First-principles data

CoGe2 [Cmce], +1.5% biaxial strain in the (001) plane by PET-OMat-S (machine-learned potential) => energy relative to the unstrained structure 4.352 meV/atom, mean biaxial stress (tension positive) 3.119 GPa
monoclinic Mg3Zn3S2Se4 [Cm], -1% strain applied along the [010] axis by DFT-HSE06 (remark: without LO-TO splitting) => top zone-centre optical mode 350 1/cm
YAlSe3 [R3m], on the lattice of BiAlSe3 by DD-RSH-CAM => theoretical bandgap 2.41 eV
tetragonal CaAgN [P42/mmc] by DFT-HSE06 => theoretical bandgap 1.22 eV
rhombohedral niobium gallium carbide [R3m] by DFT-r2SCAN => ρ(300 K) 20.5 μΩ·cm
rhombohedral Sr4N2HI [R-3m] by DFT (LDA) => theoretical minimum direct band gap 1.907 eV
trigonal TiVRuC [P-3m1] by DFT-r2SCAN => cell volume per atom 11.9 Å³/atom
RuPt [Pmma] by PBEsol+DMFT => long-time d-shell moment in the paramagnet (maximum over sites) 0.297 μB, maximum equal-time d-shell moment 1.629 μB, mass enhancement factor 1.211
CdBeZn2S4 [P3m1], on the lattice of MgBeZn2S4 by DFT-HSE06 => lowest zone-center optical phonon frequency (negative if imaginary) 42.22 1/cm
monoclinic Cu4ZnAl [C2/m], biaxial ε_∥ = +0.75%, (100) plane by DFT-HSE06 => average DOS within approximately ±0.2 eV of the Fermi level 0.217 states/eV per atom, energy relative to the unstrained structure 1.033 meV/atom, mean biaxial stress (tension positive) 1.675 GPa
titanite-type CaGe2O5 [C2/c], biaxial ε_∥ = +2%, (001) plane by SOGGA11-X => theoretical minimum direct band gap 6.573 eV
trigonal RbPtO6Br [P312], keeping the RbPtO6I lattice by DFT-r2SCAN => theoretical bandgap 1.36 eV
monoclinic HfZrSe2Te2 [C2/m], (100) biaxial strain, ε_∥ = -2.4%, ε_⊥ = 0 by rVV10 => lowest zone-center optical phonon frequency (negative if imaginary) 61.52 1/cm
LiCdPSe4 [I-4] by optB88-vdW => average electron effective mass 1.32 mₑ
tetragonal Mn2FeZn [P4/mmm] by vdW-DF-cx => cell volume per atom 11.7 Å³/atom
cubic MnRu2Sb [Fm-3m] by PBEsol+DMFT => long-time d-shell moment in the paramagnet (maximum over sites) 3.697 μB, maximum equal-time d-shell moment 3.833 μB
rhombohedral LiSc2TaO6 [R3], biaxial ε_∥ = +0.75%, (0001) plane by DD-RSH-CAM+SOC => theoretical bandgap 7.48 eV
YCd2SbO6 [R3], +0.75% shear strain between [0001] and [11-20] by DFT-r2SCAN => energy relative to the unstrained structure 0.173 meV/atom, σ_shear 0.563 GPa
Ba3AsCl3 [Pm-3m], on the lattice of Sr3AsCl3 by DFT-PBEsol => theoretical minimum direct band gap 0.217 eV
tetragonal Ga5PAs4 [I-4m2] by evGW0@PBEsol => theoretical bandgap 1.59 eV; vs lab value: Ga5PAs4 (alloy, F-43m): band gap = 1.62 eV (300 K)
rocksalt yttrium nitride, biaxial ε_∥ = +1.5%, (001) plane by DFT-HSE06 => ρ 5.749 g/cc, average nearest-neighbor distance ⟨d_NN⟩ 2.422 angstrom, minimum first-shell distance around Y 2.422 angstrom, maximum first-shell bond length around yttrium 2.477 angstrom, out-of-plane strain ε_⊥ for the (001) orientation -0.782 %; vs lab value: unstrained YN (Fm-3m): density = 5.89 g/cm³ (X-ray density)
trigonal CdHg2SeTe2 [P3m1] by DFT-r2SCAN => ΔE_f -0.32 eV per atom
MgBeZn2O4 [I-42m] by DFT-r2SCAN => hole effective mass m_h* harmonically averaged over directions 0.930 mₑ
orthorhombic Ga2AlP3 [Cmc21] by DFT-r2SCAN => ε(0) 10.6